Compound; Symmetry; Case; Functional; Remark; Result; measured
tetragonal AlNi2Mo; #123; (110) surface, 3.8 Å slab; LDA; -; WF 4.67 eV; -
trigonal AlGa2InSe4; #156; Zn dopant on an Al site (next to 1 In and 3 Se), substituted fraction x = 1/6; rVV10; doubtful; "net spin magnetisation per cell 0.114 μ_B; highest spin magnetic moment among all atomic sites 0.011 μ_B"; -
orthorhombic ZnSrO2; #62; (100) surface, 14.5 Å slab; PBEsol; doubtful: the cells may differ in a second way, such as a distortion that only some of them made, so their differences needn't come from the stated change; calculated E_gap 0.88 eV; ZnSrO2 (Pnma): band gap = 3.95 eV (nanostructure, optical absorption edge)
orthorhombic Zn3HgSTe3; #38; (010) surface, 8.5 Å slab; r2SCAN; -; surface energy 0.32 J/m2; -
monoclinic VMoSe2Te2; #6; sheet, N = 3 layers; r²SCAN+rVV10; doubtful; WF 5.68 eV; -
monoclinic Ni7PtGe5Si3; #6; Fe dopant on a Ni site (site 2 of 7), substituted fraction x = 1/14; PBEsol; -; density of states N(E) averaged over approximately EF ± 0.4 eV 0.319 states/eV per atom; -
tetragonal GaRhLa; #129; (100) surface, 10.7 Å slab; HSE06; doubtful: it includes the strain energy of another functional's geometry; surface energy 1.06 J/m2; -
Zr3RhGa5; P31m; neutral Ga vacancy (9-fold site), 27-atom cell, from the pure elements; r2SCAN; -; formation energy 1.71 eV; -
monoclinic Ga2Al2InP3As2; #8; -; HSE06; -; atomic volume 22.3 Å^3/atom; -
Cs2K2OsO4; C2/m; (010) surface, 6.4 Å film; AM05; -; magnetic moment 0.22 μB/atom; -
La8PtAu2; C2/m; (110) surface, 15.0 Å film; PBEsol; -; WF 2.86 eV; -
triclinic TaNb4TiC6; #1; neutral C vacancy defect (next to 4 Nb and 2 Ta), 36-atom supercell, referenced to the pure elements; r2SCAN; -; formation energy 0.39 eV; -
monoclinic Sn6AuNi; #12; (100) surface, 9.4 Å slab; PBEsol; -; density of states N(E) averaged over approximately EF ± 0.2 eV 0.398 states/eV per atom; -
tetragonal SnPd4Ba2Sb3; #115; neutral Ba vacancy defect, 30-atom supercell, referenced to the pure elements; r²SCAN+SOC; doubtful: it includes the strain energy of another functional's geometry; formation energy 4.02 eV; -
hexagonal ZnMn2C; #194; (10-10) surface, 7.3 Å slab; PBEsol; -; magnetic moment 1.05 μB/atom; -
monoclinic SnPb2CaTeS3; #6; -; MACE-MPA-0 (machine-learned potential); -; ΔHf -0.83 eV per atom; -